DFT results

At the a thermal average over PBEsol's bands (fitted to HSE06's, with spin-orbit coupling) level, monoclinic SrAuO2 [C2/m] shows an n-type conductivity effective mass from HSE06 bands of 0.579 m_e.
According to r²SCAN, tetragonal VSbO4 (vanadium antimonate) [I4_1md] has a bulk modulus B0 of 218 GPa.
At the r2SCAN+rVV10 level, a (11-20) slab of rhombohedral Ga7Te10 [R32] shows a surface energy of 0.31 J/m2.
According to AMSET without the carriers' screening of phonons (r2SCAN's bands fitted to HSE06's, with spin-orbit coupling), orthorhombic ZrSnTe4 [Cmc2_1] has a relative contribution of polar optical phonons to hole scattering in the pure crystal at 900 K of 95 %, an AMSET p-type PF_best/PF_worst at 900 K and the optimal doping for the best axis of 1000, a maximum p-type power factor along the best axis at 900 K from AMSET of 39.5 μW/(cm K²), a σ (p = 10¹⁹ cm⁻³, 900 K, AMSET) of 58 S/cm and an AMSET-calculated mobility at 900 K for a hole concentration of 10¹⁹ cm⁻³ of 32 cm2/V·s.
According to r²SCAN, orthorhombic YFe5Ga7 [Imm2] has a largest local moment of 2.73 μB, a μ_0M_s of 0.71 T, an abs(P(EF)) of 29 % and a FM stabilisation energy against the most favourable competing order of 26 meV per magnetic atom.
According to r²SCAN, hexagonal Ti4AgC3 [P6_3/mmc] has a formation energy per atom of -0.78 eV per atom.
At the r2SCAN+rVV10 level, wurtzite zinc telluride [P6_3mc] shows a formation energy per atom of -0.53 eV per atom. Experiment gives ZnTe (F-43m) a formation enthalpy of -119 kJ/mol (at 298 K).
At the HSE06 level, orthorhombic BaSrTa2O7 [Immm] shows a theoretical bandgap of 3.75 eV.